First-principles data

Crystal & Symmetry & System & Theory & Remark & Result & measured \\
\hline
Sc₆Ru₅ & Immm, orthorhombic & - & DFT (r2SCAN) & - & net spin moment 0.00 μB per atom & - \\
CaAg₂Zn₃(303̄1) slab & P6/mmm, hexagonal & - & DFT (r2SCAN) & - & E_vac − E_F 3.62 eV & - \\
Na₂Tl₃Cd₂Te₅ & C2/m, monoclinic & - & r2SCAN+rVV10 & - & bulk elastic modulus 24 GPa & - \\
TbTiO₃F & P2₁/c, monoclinic & - & TASK & 4f levels left out & calculated energy difference ΔE_g between the smallest direct and fundamental band gaps in TASK 0.08 eV & - \\
Cu2MnSn & Fm-3m & - & DFT (r2SCAN) & - & V/N 14.9 A^3/atom & volume = 14.72 Å³/atom (diffraction) \\
zinc-blende gallium(III) phosphide & - & - & DFT (r2SCAN) & - & heat of formation -0.52 eV atom⁻¹ & formation enthalpy = -24.4 kcal/mol, or -0.529 eV/atom (sphalerite, 298 K, dissociation pressure) \\
wurtz-stannite Li₂CdGeS₄ & - & - & Boltzmann equation in r2SCAN+rVV10 & - & Wigner coherence term as a fraction of the total lattice thermal conductivity at 300 K (r2SCAN, Boltzmann transport) 2.56 %; maximum-to-minimum directional phonon thermal conductivity ratio at 300 K from vdW-corrected r²SCAN 1.86; lattice thermal conductivity along the least conductive direction at 300 K (dispersion-corrected r2SCAN) 3.31 W/m-K; mean phonon Γ/ω (r2SCAN+vdW, 300 K) 1.3 %; directionally averaged lattice thermal conductivity κ_L at 300 K from the r2SCAN phonon BTE 4.77 W/m-K & - \\
Cd₃Te₂Se & Cc, monoclinic & temperature: 300 & Boltzmann equation in PBEsol & - & average phonon thermal conductivity at 300 K from Boltzmann transport with the PBEsol functional 4.06 W/m-K; smallest principal value of the PBEsol BTE lattice thermal conductivity tensor at 300 K 3.81 W/m-K; max/min anisotropy ratio of κ_lat at 300 K from Boltzmann transport calculations using the PBEsol functional 1.12; average fractional linewidth Γ/ω at T = 300 K from the phonon BTE with PBEsol force constants 3.26 %; interband tunnelling share of κ_lat at 300 K (Boltzmann equation, PBEsol functional) 3.61 % & - \\
Cu3AsSe4 & Pmn21 & - & r2SCANh & - & calculated electronic band gap 0.23 eV & Cu3AsSe4 (I-42m): band gap = 0.88 eV (298 K) \\
orthorhombic magnesium germanium nitride & Pna2₁, orthorhombic & - & hybrid DFT (HSE06) & - & calculated electronic band gap 4.15 eV & MgGeN2 (Pna21): band gap = 4.28 eV (film, optical transmittance) \\
zinc pyroarsenate & C2/m, monoclinic & - & DFT (r2SCAN) & - & bulk elastic modulus 122 GPa & - \\
HgSbP & P3m1, trigonal & - & r2SCAN+rVV10, with independent particles & - & film extinction coefficient at 193 nm 1.97; n (film, λ = 193 nm) 0.74 & - \\
BaAg₂SiSe₄ & I222, orthorhombic & - & hybrid DFT (HSE06) & - & calculated electronic band gap 1.30 eV & BaAg2SiSe4 (tetragonal, I-42m): band gap = 1.83 eV \\
MgV4O10 & P-1 & - & r2SCAN+U & - & calculated E_g (direct) 1.23 eV & - \\
Zn2Sn2AsP3 & C2 & - & phonons at Γ and the response to a field (r2SCAN) & - & static permittivity entered in the AMSET transport calculation 13.5; effective energy of the polar optical phonons 38 meV & - \\
Cs₃IO₅(2 2 1) slab & Cmcm, orthorhombic & - & DFT (r2SCAN) & - & E_surf 0.29 J/m² & - \\
rhombohedral BiFeO3 & R3c & temperature: 300 & Boltzmann equation in the hybrid HSE06 & without scattering by spins & mean phonon thermal conductivity at 300 K from Boltzmann transport with the HSE06 hybrid functional 3.41 W/m-K; smallest eigenvalue of κ_lat (HSE06, phonon BTE, T = 300 K) 3.17 W/m-K; κ_L,max/κ_L,min at 300 K (HSE06, BTE) 1.11 & thermal conductivity = 2.17 W/(m K) (295 K, optothermal Raman thermometry) \\
KPt2 & Fd-3m & (311) surface & DFT (r2SCAN) & - & E_vac − E_F 3.50 eV & - \\
YScO3 & Pnma & - & DFT (r2SCAN) & - & bulk elastic modulus 178 GPa & - \\
HoCoSi₂ & Cmcm, orthorhombic & - & DFT (r2SCAN) & 4f moments left out & net spin moment 0.00 μB per atom & - \\
CrSi2-type niobium digermanide & - & - & DFT (r2SCAN) & - & blueshift of the highest-frequency Raman-active mode under 1% linear compression 12.9 cm⁻¹ & - \\
Hf3Mn2Ga6 & Pmmn & - & DFT (r2SCAN) & - & heat of formation -0.46 eV atom⁻¹ & - \\
GdRhTe & F4̄3m, cubic & - & Boltzmann equation in r2SCAN & - & Wigner coherence term as a fraction of the total lattice thermal conductivity at 300 K (r2SCAN, Boltzmann transport) 1.68 %; mean phonon Γ/ω (r2SCAN, 300 K) 1.0 % & - \\
Lu₃Pt₂Ga₉ & Imm2, orthorhombic & - & DFT (r2SCAN) & - & heat of formation -0.67 eV atom⁻¹ & - \\
La2O(CN2)2 & C2/c & - & r2SCAN+rVV10 & - & heat of formation -1.52 eV atom⁻¹ & - \\
BaAs3 & C2/m & - & DFT (r2SCAN) & - & bulk elastic modulus 39 GPa & - \\
Rb₂VF₄ & I4/mmm, tetragonal & - & DFT (r2SCAN) & - & net spin moment 0.00 μB per atom & - \\
MnRhSi & Pnma, orthorhombic & - & DFT (r2SCAN) & - & heat of formation -0.72 eV atom⁻¹ & - \\
orthorhombic perovskite neodymium scandium oxide & - & - & DFT (r2SCAN) & - & density ρ 6.07 g/cm³; energy above the convex hull of competing phases -47 meV atom⁻¹ & density = 6.122 g/cm³ (perovskite, from unit-cell volume) \\
YRuCu & Imma, orthorhombic & - & DFT (r2SCAN) & - & density ρ 8.27 g/cm³; energy above the convex hull of competing phases -5 meV atom⁻¹; cohesive energy 5.05 eV atom⁻¹; DOS at E_F 0.56 per eV per atom & - \\
Ga₄Te(2 3 1) slab & I4/m, tetragonal & - & DFT-PBEsol & - & E_vac − E_F 4.39 eV & - \\
YBiSe₃(112̄0) slab & R3m, rhombohedral & - & r2SCAN+rVV10 & - & E_surf 0.78 J/m² & - \\